First-principles data

compound  symmetry  system  functional  remark  result  experiment
MnAu2Ga  Fm-3m  on the lattice of MnCu2Ga  HSEsol  -  lowest zone-center optical phonon frequency (negative if imaginary) 132.0 cm^-1  -
MoNb2TaTi2  Cmmm  -  PBEsol+SOC  -  N(E) within ~0.2 eV of EF 1.532 states/eV per atom  -
Li3Co4Ni2Ge3  Imm2  -  DFT (PBEsol)  -  formation energy -0.3 eV atom⁻¹  -
PbTiF6  Fm-3m  +1.5% uniaxial strain along [001]  hybrid DFT (HSE06)  -  calculated band-gap energy 5.5 eV  -
Al3InN3Sb  P3m1  -  vdW-DF3-opt1  -  formation energy -0.6 eV atom⁻¹  -
CsCl-type BaTe  -  at 3 GPa  hybrid DFT (HSE06)  -  atomic volume 35 Å3/atom  BaTe (Fm-3m) at ambient pressure: volume = 42.62 Å³/atom (diffraction)
AlGaO4Zn  Imma  -  DFT (PBEsol)  -  maximum zone-centre phonon frequency ω_max of the modelled cell 713.4 cm^-1; ΔH_mix relative to ZnGa2O4 (Fd-3m) and ZnAl2O4 (Fd-3m) 7.106 meV/atom  -
TiCr2CN2  P3m1  -  PET-OMat-S (machine-learned potential)  -  formation energy -0.6 eV atom⁻¹  -
Nb2NiSi2  Immm  -  hybrid DFT (HSE06)  -  calculated band-gap energy 0.0 eV  -
ZrMn2S6  P-3m1  -  DFT (r2SCAN)  -  total magnetic moment per atom 0.7 μB/atom  -
ordered Cd0.5Zn0.5O  P63/mmc  -  MACE-MPA-0 (machine-learned potential)  -  formation energy -1.1 eV atom⁻¹  -
AlGa3N2P2  Cm  +1.5% uniaxial strain along [010], other dimensions held  DFT (r2SCAN)  -  lowest zone-center optical phonon frequency (negative if imaginary) 89.70 cm^-1  -
Cl4CsK2Tl  P2/m  -  MACE-MPA-0 (machine-learned potential)  -  formation energy -1.8 eV atom⁻¹  -
CsI2Tl  R3m  -  LAK  -  calculated band-gap energy 3.3 eV  -
NbAuAl  P63/mmc  -  hybrid DFT (HSE06)  -  calculated band-gap energy 0.0 eV  -
Ta3Tl  P4/mmm  at 1.5 GPa  DFT (r2SCAN)  -  atomic volume 19 Å3/atom  -
NiAs-type SnCu  P63/mmc  -  GAM  -  formation energy 0.1 eV atom⁻¹  -
AlInO4Zn  Imma  -  DFT (PBEsol)  -  average electron effective mass 0.25 m0  -
high-pressure clinoenstatite (MgO3Si)  -  at 8 GPa  optPBE-vdW  without LO-TO splitting  highest Γ-point phonon frequency 1068 cm^-1  MgO3Si (R-3) at ambient pressure: highest zone-centre phonon = 802 cm⁻¹ (powder, 293 K, Raman spectroscopy)
CuFe3Ge2Ni2  Fmmm  -  DFT (r2SCAN)  -  total magnetic moment per atom 1.0 μB/atom  -
AlBaMg  I4/mmm  +2% uniaxial strain along [110]  hybrid DFT (HSE06)  -  atomic volume 32 Å3/atom  -
At2La2SSe  Cm  -  r2SCAN+D3(BJ)  -  maximum zone-centre phonon frequency ω_max of the modelled cell 248.7 cm^-1; ΔH_mix relative to LaSAt (R-3m) and LaSeAt (R-3m) 11.59 meV/atom  -
cubic perovskite CsF3Hg  Pm-3m  -  PBEsol+D3(BJ)  -  calculated band-gap energy 0.9 eV  -
baddeleyite-type NbNO  P21/c  -  DFT (r2SCAN)  -  maximum zone-centre phonon frequency ω_max of the modelled cell 808.9 cm^-1  -